Simulation summary

NaPbCl3 [Pm] / PBEsol / static dielectric constant 11.6
Zr$_6$Si$_2$Al [P-62m], on the lattice of Zr6Ga2Al / r²SCAN / resistivity from phonons at 300 K (in the basal plane) 179.4 μΩ cm / resistivity from phonons at 300 K (along c) 56.12 μΩ cm / electron-phonon coupling constant λ 0.835 / electrons' mean free path at 300 K 2.079 nm
sodium cobalt oxide [P4/nmm] / HSE06 (remark: not the ground state) / volume 12.7 Å³/atom
LaH$_2$I [P-3m1] / HSE06+D3 / lattice constant a 4.087 Å / lattice constant c 11.52 Å / density 5.338 g/cm³ / mean distance to the nearest neighbour 2.593 Å / shortest distance from La to its first shell of neighbours 2.367 Å / longest distance from La to its first shell of neighbours 2.563 Å
K$_3$GeSe$_3$ [C2/m], -1.2% biaxial strain in the (010) plane / optB86b-vdW / calculated smallest direct gap 1.988 eV
SiPdGe [P-62m] / r²SCAN / volume 17.6 Å³/atom
YPSe$_4$ [P-1] / r2SCAN+D3(BJ) / lowest optical phonon at the zone centre (negative if imaginary) 55.94 cm⁻¹
MgBe$_5$S$_2$Te$_4$ [P3m1], -3% uniaxial strain along [0001] / HSE06 (remark: without LO-TO splitting) / highest zone-center phonon frequency 646 cm-1
tetragonal rutile tin dioxide, +1.2% uniaxial strain along [100] / optB88-vdW / volume 12.8 Å³/atom; vs measured: unstrained SnO2 (P42/mnm): volume = 11.92 Å³/atom (diffraction)
GeZr$_2$TiO$_8$ [Cmm2] / PBEsol / formation energy -2.89 eV/atom
cubic calcium metasilicate perovskite [Pm-3m], +4.5% biaxial strain in the (110) plane / LDA / calculated smallest direct gap 3.796 eV
GaAlS$_3$ [Cc], +1.5% uniaxial strain along [001] / r2SCAN+D3(BJ)-ATM / volume 21.7 Å³/atom